Simulation summary

demicheleite-(Cl) (BiClS) by optB88-vdW => E_f -0.80 eV per atom [experiment: formation enthalpy = -208 kJ/mol (give or take 0.023, at 298 K, from decomposition pressures)]
H6LaNaRh (space group P4_2/mmc) by r2SCAN+rVV10 => E_f -0.54 eV per atom
Ca2O8Ti3 (space group R-3m) by r²SCAN => E_f -3.37 eV per atom
Pd3Ti (space group I4/mmm) by GGA-PBEsol => E_f -0.67 eV per atom [experiment: Pd3Ti (P63/mmc): formation enthalpy = -260 kJ/mol]
AsNa3S4 (space group P-42_1c) by r²SCAN => E_f -0.93 eV per atom
Mg2AuAl3 (space group P63/mmc) by r²SCAN => E_f -0.27 eV per atom
Br5NaPb2 (space group I4/mcm) by r2SCAN+rVV10 => E_f -1.19 eV per atom
Ba3InSe4Cl (space group I4/mcm) by r2SCAN+rVV10 => E_f -2.06 eV per atom